Simulation summary

We ran PET-OMat-S (machine-learned potential) on cubic Hf$_3$ZrN$_4$ (Pm$\bar{3}$m, No. 221) and found that its speed of sound (shear waves, polycrystal) is 3.333 km s⁻¹ and its elastic Debye temperature θ$_D$ is 485.8 K.

We ran MACE-MPA-0 (machine-learned potential) on SrCaC2H4O6Cl2 (Cm) and found that its speed of sound (shear waves, polycrystal) is 2.532 km s⁻¹ and its elastic Debye temperature θ$_D$ is 353.7 K.

When monoclinic Cd$_3$ZnSe$_4$ (Cm, No. 8) is calculated with PBEsol, the speed of sound (shear waves, polycrystal) is 1.773 km s⁻¹ and the elastic Debye temperature θ$_D$ is 198.6 K.

We ran MACE-MPA-0+D3(BJ) (machine-learned potential) on SiGe3N4O2 (P1) and found that its speed of sound (shear waves, polycrystal) is 3.838 km s⁻¹ and its elastic Debye temperature θ$_D$ is 532.9 K.

When Ga2AlAs3 (Pm) is calculated with GFN1-xTB (tight binding), the speed of sound (shear waves, polycrystal) is 2.388 km s⁻¹ and the elastic Debye temperature θ$_D$ is 278.6 K.

We ran LDA on LaScO3 (C2/m) and found that its speed of sound (shear waves, polycrystal) is 2.823 km s⁻¹ and its elastic Debye temperature θ$_D$ is 394.3 K.

We ran MACE-MPA-0 (machine-learned potential) on rhombohedral Li$_4$TaNb$_3$O$_{12}$ (R3, No. 146) and found that its speed of sound (shear waves, polycrystal) is 3.332 km s⁻¹ and its elastic Debye temperature θ$_D$ is 495.0 K.

We ran MACE-MPA-0 (machine-learned potential) on cubic Cr$_3$Mo (Fm$\bar{3}$m, No. 225) and found that its speed of sound (shear waves, polycrystal) is 3.706 km s⁻¹ and its elastic Debye temperature θ$_D$ is 525.6 K.

When cubic Cd$_8$TeSe$_6$S (F$\bar{4}$3m, No. 216) is calculated with Stillinger-Weber (force field), the speed of sound (shear waves, polycrystal) is 2.311 km s⁻¹ and the elastic Debye temperature θ$_D$ is 251.7 K.

When trigonal AlGa$_5$N$_6$ (P31m, No. 157) is calculated with MACE-MPA-0 (machine-learned potential), the speed of sound (shear waves, polycrystal) is 4.309 km s⁻¹ and the elastic Debye temperature θ$_D$ is 629.5 K.

We ran PBEsol on AlNbO4 (Pbcn) and found that its speed of sound (shear waves, polycrystal) is 4.785 km s⁻¹ and its elastic Debye temperature θ$_D$ is 737.3 K.

We ran PBE on orthorhombic PdNiGe$_2$ (Pmm2, No. 25) and found that its speed of sound (shear waves, polycrystal) is 2.050 km s⁻¹ and its elastic Debye temperature θ$_D$ is 279.8 K.

When TaNbSe8 (P422) is calculated with PET-MAD-S 1.6 (machine-learned potential), the speed of sound (shear waves, polycrystal) is 2.337 km s⁻¹ and the elastic Debye temperature θ$_D$ is 269.5 K.

When cubic CuAg$_3$Br$_4$ (P$\bar{4}$3m, No. 215) is calculated with PET-MAD-S 1.6+D3(BJ) (machine-learned potential), the speed of sound (shear waves, polycrystal) is 0.708 km s⁻¹ and the elastic Debye temperature θ$_D$ is 79.63 K.

When triclinic HfMn$_3$Fe$_3$Si$_4$Ge$_2$ (P1, No. 1) is calculated with PET-OMat-S (machine-learned potential) (remark: not the ground state), the speed of sound (shear waves, polycrystal) is 3.627 km s⁻¹ and the elastic Debye temperature θ$_D$ is 509.6 K.

We ran MACE-MPA-0 (machine-learned potential) on Ni4CuAgTe8 (F-43m) and found that its speed of sound (shear waves, polycrystal) is 1.487 km s⁻¹ and its elastic Debye temperature θ$_D$ is 173.9 K.

We ran MACE-MPA-0 (machine-learned potential) on Sc2Al3InN6 (P1) and found that its speed of sound (shear waves, polycrystal) is 3.965 km s⁻¹ and its elastic Debye temperature θ$_D$ is 567.5 K.

When monoclinic magnesium titanate (MgTiO$_3$) (C2/m, No. 12) is calculated with PBE, the speed of sound (shear waves, polycrystal) is 3.188 km s⁻¹ and the elastic Debye temperature θ$_D$ is 474.8 K. When MgTiO3 (R-3) is measured, the Debye temperature is 687 K (from elastic constants, from the density and sound velocities measured by Liebermann). When MgTiO3 (ilmenite structure, R-3) is measured, the transverse speed of sound is 4.49 km/s (polycrystal).

We ran PBEsol on RuAsP (Pmn21) and found that its speed of sound (shear waves, polycrystal) is 4.159 km s⁻¹ and its elastic Debye temperature θ$_D$ is 550.2 K.

We ran PBE on monoclinic ZrAsPS$_6$ (Pm, No. 6) and found that its speed of sound (shear waves, polycrystal) is 1.870 km s⁻¹ and its elastic Debye temperature θ$_D$ is 205.9 K.

We ran rigid-ion Morse (force field) on monoclinic SnGeSi$_4$O$_{12}$ (C2, No. 5) and found that its speed of sound (shear waves, polycrystal) is 2.704 km s⁻¹ and its elastic Debye temperature θ$_D$ is 366.0 K.

When Na2Sb2Te3Se (Pm) is calculated with PBEsol, the speed of sound (shear waves, polycrystal) is 1.865 km s⁻¹ and the elastic Debye temperature θ$_D$ is 200.0 K.

When orthorhombic HfZrSi$_2$S$_2$ (Imma, No. 74) is calculated with PET-MAD-S 1.6+D3(BJ) (machine-learned potential), the speed of sound (shear waves, polycrystal) is 3.704 km s⁻¹ and the elastic Debye temperature θ$_D$ is 478.9 K.

We ran PET-OMat-S+D3(BJ) (machine-learned potential) on CdHg3SeTe3 (Cm) and found that its speed of sound (shear waves, polycrystal) is 1.248 km s⁻¹ and its elastic Debye temperature θ$_D$ is 129.9 K.